Simulation summary

compound, symmetry, case, experiment, functional, remark, result
CH2ClI, Pna21, +0.5% biaxial strain in the (001) plane, -, HSE06+D3(BJ), -, calculated lowest direct bandgap 4.721 eV; hole effective mass (harmonic mean over directions) 2.622 m_e
C10H22, P-1, at 0.5 GPa, "C10H22 (P-1) at ambient pressure: volume = 7.93 Å³/atom (150 K, diffraction)", rVV10, -, mean atomic volume 7.0 Å³/atom
NiRhPdGa, F-43m, +2% biaxial strain in the (001) plane, -, PET-OMat-S (machine-learned potential), -, E_strain 2.630 meV atom⁻¹; avg. in-plane stress (+ = tension) 1.842 GPa
Ag2HgSiS4, Pmn21, -1.5% biaxial strain in the (001) plane, -, HSE, -, longest Si–X distance (X = first-shell neighbor) 2.132 Å; strain perpendicular to the (001) plane 1.191 %
ordered AgIn0.5Ga0.5O2, P-3m1, -, -, SevenNet-0 (machine-learned potential), -, lowest zone-center optical phonon frequency (negative if imaginary) 26.98 1/cm
PdSe, P63/mmc, -, -, LDA (VWN), -, density of electronic states g(E) within roughly 0.2 eV on either side of the Fermi level 0.482 states/eV per atom
CaCuBi, P63/mmc, -, -, PBEsol+D3, -, calculated bandgap energy 0.00 eV
ordered W0.5Mo0.5S0.5Se1.5, Pm, +0.8% uniaxial strain along [010], -, PBE0@PBE, -, calculated lowest direct bandgap 2.425 eV
ordered SbGaS1.5Te1.5, R3m, -, -, r2SCAN+rVV10, -, formation energy per atom -0.29 eV per atom
WMoCo8Al2, P3m1, -, -, HISS, -, magnetic moment 1.25 μ_B/atom
PbGe9, I-4m2, "+1% biaxial strain in the (100) plane, other dimensions held", -, GGA-PBEsol, -, density of electronic states g(E) within roughly 0.2 eV on either side of the Fermi level 0.104 states/eV per atom; E_strain 1.767 meV atom⁻¹; avg. in-plane stress (+ = tension) 1.320 GPa
La2YScO6, P-6m2, -2% uniaxial strain along [0001], -, r²SCAN, -, E_strain 8.230 meV atom⁻¹; applied uniaxial stress (σ > 0 for tension) -6.553 GPa
BaSrInVO6, F-43m, -, -, GGA-PBEsol, -, mean atomic volume 12.9 Å³/atom
Hg2MgSTe2, I-4m2, +1% biaxial strain in the (110) plane, -, PET-OMat-S (machine-learned potential), -, E_strain 0.659 meV atom⁻¹; avg. in-plane stress (+ = tension) 0.322 GPa
PbHg3S4, P-43m, -, -, GGA-PBEsol, -, effective mass of electrons 0.52 m_e
CsHgAlCl6, P312, -, -, PET-OMat-S (machine-learned potential), -, mean atomic volume 33.4 Å³/atom
TiNBr, R-3m, -, -, DSH, -, calculated bandgap energy 1.90 eV
CsY2TlTe4, P-6m2, -1.2% biaxial strain in the (0001) plane, -, r²SCAN, -, effective mass of electrons 0.55 m_e
C8H6Se2, P21/c, -, -, HSE06+D3, -, mean atomic volume 12.7 Å³/atom
TaCrW2C3, R3m, at 9 GPa, -, r²SCAN, -, change in cell volume -2.600 %
Nb6W5Ni, Immm, -, -, GGA-PBEsol, without LO-TO splitting, highest optical phonon frequency at Γ 259 1/cm
NaAlO2, P63/mmc, -, -, GGA-PBEsol, doubtful, hole effective mass (harmonic mean over directions) 1.030 m_e
Sc4CoCu3, P4/mmm, -, -, HSE, -, density of electronic states g(E) within roughly 0.2 eV on either side of the Fermi level 0.539 states/eV per atom; spin polarization near EF 10.13 %; G_VRH 45.28 GPa; polycrystalline Young's modulus (Hill) 115.7 GPa; elastic modulus C11 140.3 GPa; elastic modulus C12 64.13 GPa
ZnSnGePAs, P1, -, -, SOGGA, -, mean atomic volume 21.1 Å³/atom